DFT results

Q: What does r2SCAN+rVV10 give for Bi2OS2 (space group P4/nmm, #129)?
A: The volume is 21.7 Å³/atom.

Task: estimate the r2SCAN+rVV10 result for Na2LiIn2Bi3 (space group Cmcm).
Answer: volume 30.0 Å³/atom

As measured, AgIO3 (Pca21) has a volume of 15.94 Å³/atom (diffraction).
Q: What does r2SCAN meta-GGA give for AgIO3 (space group P2_1/c, #14)?
A: The volume is 15.9 Å³/atom.

Task: estimate the r2SCAN meta-GGA result for ordered Cs0.5Rb1.5Te (space group P2_1/m, #11).
Answer: volume 48.1 Å³/atom

Task: estimate the r2SCAN meta-GGA result for Mn2Na7Cl8F3 (space group R-3m, #166).
Answer: volume 20.4 Å³/atom

Task: estimate the r2SCAN+rVV10 result for RbKTe2 (space group P-62m).
Answer: volume 44.4 Å³/atom

Task: estimate the GGA-PBE result for NaEuGdF6 (space group P3).
Answer: volume 13.9 Å³/atom

Task: estimate the r2SCAN meta-GGA result for RuSrO4 (space group I4_1/a, #88).
Answer: volume 14.6 Å³/atom

Q: What does GGA-PBE give for Cs2CdHfS4 (space group Fddd)?
A: The volume is 36.5 Å³/atom.

Task: estimate the r2SCAN meta-GGA result for Ga2Mn6MgGe4 (space group P6/mmm, #191).
Answer: volume 15.1 Å³/atom

Task: estimate the r2SCAN+U result for CsK2CoF6 (space group P-1).
Answer: volume 17.3 Å³/atom

Experiment gives PbSeO4 (Pnma) a volume of 14.37 Å³/atom (diffraction).
Q: What does r2SCAN meta-GGA give for PbSeO4 (space group I4_1/a, #88)?
A: The volume is 14.4 Å³/atom.